Simulation summary

Experimentally, LiO (P63/mmc) has an optical gap of 3.0 eV (powder, 295 K, UV/Vis diffuse reflectance). When hexagonal LiO (P63/mmc) is calculated with HSE06, the calculated widest gap near the Fermi level is 4.371 eV and the calculated gap between filled and empty levels is 4.371 eV. When lanthanum incorporated on the barium sublattice (site 2 of 4) in Ba5CrN5 (C2/m) (1 of 20 replaced) is calculated with HSE06, the calculated widest gap near the Fermi level is 0.622 eV, the calculated gap between filled and empty levels is 0.000 eV, the net spin moment of the cell is 1 μB and the largest spin moment on one atom is 0.056 μB. When a neutral Li interstitial in CaSb2O4 (C2/m) (28-atom cell) is calculated with LDA, the calculated widest gap near the Fermi level is 2.155 eV and the calculated gap between filled and empty levels is 0.084 eV. As measured, undoped ZnS (4H, P63mc) has a band gap of 3.85 eV. When tellurium incorporated on the sulfur sublattice (site 1 of 2) in 4H-ZnS (1 of 16 replaced) is calculated with DD-r2SCANH+SOC, the calculated widest gap near the Fermi level is 3.238 eV and the calculated gap between filled and empty levels is 3.238 eV. When oxygen incorporated on the fluorine sublattice in BaPbF6 (R-3m) (8.33% O-doped) is calculated with PBE0-1/3, the calculated widest gap near the Fermi level is 5.927 eV, the calculated gap between filled and empty levels is 5.927 eV, the net spin moment of the cell is 1 μB and the largest spin moment on one atom is 0.918 μB. In experiments on LaPO4 (P21/c), the band gap is 8.7 eV. When LaPO4 (P21/c) is calculated with LDA, the calculated widest gap near the Fermi level is 4.729 eV and the calculated gap between filled and empty levels is 4.729 eV. Experiment gives undoped Sr2SnO4 (Cmce) an optical gap of 4.6 eV (roughly, at an unstated temperature, by optical absorption). We ran r²SCAN on V substituting for Sr in Sr2SnO4 (Cmce) (8.33% V) and found that its calculated widest gap near the Fermi level is 2.256 eV and its calculated gap between filled and empty levels is 0.883 eV. When a neutral vacancy on the germanium sublattice in CdIn2GeN4 (I-42m) (supercell of 32 atoms) is calculated with HSE06, the calculated widest gap near the Fermi level is 1.102 eV, the calculated gap between filled and empty levels is 1.102 eV, the net spin moment of the cell is 4 μB and the largest spin moment on one atom is 0.617 μB.